formula; symmetry; case; measured; functional; remark; result
monoclinic SrBiF5; C2/c, no. 15; -; -; r2SCAN meta-GGA; -; formation energy -3.30 eV/atom
WMoTe3Se; P-6m2; at 300 K; -; r2SCAN+rVV10; -; "a-axis lattice thermal conductivity 31 W/mK; lattice thermal conductivity along the b axis 31 W/mK; c-axis lattice thermal conductivity 1.4 W/mK"
Ba3Ge6O9N4; P3; at 300 K; -; r2SCAN meta-GGA; -; "a-axis κ_ph within one 100 nm crystallite 1.4 W/mK; phonon thermal conductivity in the b direction inside one 100 nm grain 1.4 W/mK; phonon thermal conductivity in the c direction inside one 100 nm grain 0.98 W/mK"
orthorhombic Ag2SnSe3; Imm2, no. 44; -; -; r2SCAN+rVV10; "has imaginary modes; may be too low, without LO-TO splitting"; phonon cut-off frequency ν_max 253 cm^-1
tetragonal Ba2OTe; P4/nmm, no. 129; evaluated at temperature T = 300 K; -; r2SCAN+rVV10; -; "median speed of the phonons responsible for heat conduction along the easiest heat-flow direction 1.4 km/s; median phonon scattering time for heat-carrying modes in the direction of best heat conduction 9.9 ps"
monoclinic BaAgBiSe3; P21/m, no. 11; holes in the valence band; -; HSE06 + SOC; -; "thermopower at 600 K for a doping level of 1e+18 cm⁻³ 648 μV K⁻¹; thermopower at 600 K for a doping level of 1e+19 cm⁻³ 450 μV K⁻¹; thermopower at 600 K for a doping level of 1e+20 cm⁻³ 251 μV K⁻¹; thermopower at 600 K for a doping level of 1e+21 cm⁻³ 58 μV K⁻¹"
MoB; I41/amd; -; bulk modulus = 311 GPa (powder, angle-dispersive X-ray diffraction in a diamond anvil cell); r2SCAN meta-GGA; -; "pressure derivative of the highest mode frequency 3.6 cm-1/GPa; −∂ln ν/∂ln V for the topmost phonon mode 1.74; lowest mode Grüneisen parameter γ_i, excluding modes below 50 cm-1 1.48; K_0 325 GPa"
1T-zirconium disulphide; -; Zr 3d5/2 core level; -; HSE06 hybrid DFT; -; core-level binding energy referenced to the VBM 179.25 eV
rhombohedral Zn2ScSbO6; R3, no. 146; conduction-band electrons; -; r2SCAN + SOC; -; "(S²σ/τ)_max at T = 300 K 2.4 ×10¹⁰ W/(m K² s); (S²σ/τ)_max at T = 600 K 6.6 ×10¹⁰ W/(m K² s); (S²σ/τ)_max at T = 900 K 12 ×10¹⁰ W/(m K² s)"
CuCdAlS3; Cm; -; -; HSE06 hybrid DFT; -; "optical permittivity ε_opt 5.52; optical index n 2.35; n_max − n_min 0.050; electronic zero-frequency reflectivity R(0) 0.162; optical polarizability 17.6 Å³ per formula unit"
YAl2N3; Cmc21; -; -; r2SCAN meta-GGA; without LO-TO splitting; highest-frequency Γ mode without LO–TO splitting 757 cm^-1
Sr2DySbO6; P21/c; -; -; HSE06 hybrid DFT; -; "optical permittivity ε_opt 3.58; optical index n 1.89; n_max − n_min 0.008; electronic zero-frequency reflectivity R(0) 0.095; optical polarizability 15.5 Å³ per formula unit"